Computed values

rutile MgF2 in P42/mnm by AM05 (remark: without LO-TO splitting) → top optical phonon 492 cm-1; vs measured: highest zone-centre phonon = 515 cm⁻¹ (polarized Raman scattering at room temperature)
pyrite-type OsS₂ by vdW-DF3-opt2 → calculated band gap 0.0 eV; vs measured: optical gap = 2.0 eV (pyrite, polycrystal)
kesterite-type Cu₂GeS₄Zn by r2SCAN+D4 → calculated least direct gap 1.07 eV; vs measured: band gap = 1.85 eV (kesterite, direct)
Li₂O₆TeW in P2₁/c, No. 14 by optB88-vdW → lattice constant a 5.397 Å, lattice constant b 13.041 Å, lattice constant c 8.528 Å, cell angle β 125.18 degrees
BaSm2CuO5 in Pnma by LDA (remark: 4f moments left out) → spin moment of Cu 0.51 μB
monoclinic GaTe, geometry from r2SCAN plus rVV10 nonlocal correlation by G0W0 and the Wannier-Mott model, for the lowest exciton, which may be dark or indirect (remark: with the binding by the Wannier–Mott model) → calculated optical gap 1.90 eV; vs measured: band gap = 1.69 eV (298 K)
columbite CoNb₂O₆ by r2SCAN+D3 → net moment 0.3 μB/atom
AsCs₃ in P6₃cm, No. 185 by rVV10 → calculated band gap 0.0 eV
beta-BFe in Pnma, No. 62 by revPBE+D3 → net moment 0.6 μB/atom; vs measured: saturation moment per atom = 0.56 μB (BFe type, bulk magnetic measurements)
pyrite-type MnS₂ by rVV10 → energy of formation -0.5 eV/atom; vs measured: formation enthalpy = -210 kJ/mol (298 K, thermochemical tables)
K₂PdSe₁₀ in Pbam, No. 55 by revPBE (remark: it relaxed far from the starting structure) → energy of formation -0.4 eV/atom
GeIr in Pnma, No. 62 by BLYP → energy of formation -0.2 eV/atom; vs measured: formation enthalpy = -66.21 kJ/mol (direct synthesis calorimetry)
TiOCl in Pmmn by r2SCAN+rVV10 → spin moment of Ti 0.64 μB
LuNiSi₃ in Cmmm, No. 65 by rVV10 → volume 16 Å³/atom
monoclinic HfO₂ by BLYP → energy of formation -3.6 eV/atom; vs measured: formation enthalpy = -1113 kJ/mol (monoclinic, 298 K)
B₆Gd in Pm3̄m, No. 221 by vdW-DF3-opt2 → bulk modulus 173 GPa; vs measured: bulk modulus = 190 GPa (single crystal, 298 K, X-ray compression)
brucite (H₂MgO₂) by revPBE+D3 → volume 8 Å³/atom; vs measured: volume = 8.15 Å³/atom (diffraction)
A15 GaMo₃ by vdW-DF2 → volume 16 Å³/atom; vs measured: volume = 15.05 Å³/atom (45 K, diffraction)
sphene (CaO₅SiTi) in C2/c, No. 15 by B3LYP → isotropic shear modulus 78.6 GPa, isotropic Young's modulus 196 GPa, isotropic Poisson's ratio 0.249, elastic constant C11 182 GPa, elastic constant C12 78.7 GPa, elastic constant C13 63.7 GPa
Cs₂Ge₃Se₈Zn in P2₁2₁2₁, No. 19, geometry from r2SCAN plus rVV10 nonlocal correlation by G0W0 from HSE06 → calculated band gap 3.1 eV; vs measured: band gap = 2.31 eV (orthorhombic)
Al₂Mg₃O₁₂Si₃ in Ia3̄d, No. 230, r²SCAN-relaxed geometry by LC-ωPBE → calculated least direct gap 12.86 eV; vs measured: band gap = 8.7 eV (pyrope, 300 K, normal-incidence specular reflectance)
NaIn(TeO3)2 in Pbca, on the r2SCAN structure by B3LYP → calculated least direct gap 4.77 eV
BaSn2S5 in Pccn by PBE0 → lattice constant a 6.690 Å, lattice constant b 10.697 Å, lattice constant c 11.658 Å; vs measured: a = 6.674, b = 10.607, c = 11.394 Å (293 K, diffraction, on the paper's own axes)
CsSmGeSe4 in P212121 by vdW-DF2 → energy of formation -1.2 eV/atom